In the lab, InP (F-43m) shows a volume of 25.41 Å³/atom (diffraction). According to MACE-MPA-0 (machine-learned potential), wurtzite InP (P63mc) has a cell volume per atom of 26.7 Å3/atom.